Simulation summary

## Cd3SSeTe (Imm2), (100) slab, 8.9 Å slab
HSE06 hybrid DFT results
calculated bandgap energy: 1.97 eV

## matlockite-type BaFCl, (100) slab, 4.3 Å slab
PBE0@PBE results
calculated bandgap energy: 7.51 eV

## rosiaite-type PbSb2O6
HSE06 hybrid DFT results
calculated bandgap energy: 3.14 eV
expt.: optical gap = 3.54 eV (taking the edge as indirect, at an unstated temperature, by diffuse reflectance, on a powder)

## LuScGaAlO6 (R3)
PBE0 results
calculated bandgap energy: 6.71 eV

## Al3PAs2 (I-4m2), (100) slab, 6.0 Å slab
r2SCAN meta-GGA results
calculated bandgap energy: 0.63 eV

## rutile HfO2, (001) slab, 8.0 Å slab
DFT-LDA results
calculated bandgap energy: 3.17 eV
expt.: HfO2 (phase not stated): band gap = 5.6 eV (approximate, gate dielectric)

## CdI2-type HfS2
PBE+D3(BJ) results
calculated bandgap energy: 0.83 eV
expt.: band gap = 1.96 eV (1T octahedral layered)

## Zr3Al, (111) film, about 8 Å thick, with Mg for the outermost Al
DFT (PBEsol) results
calculated bandgap energy: 0.00 eV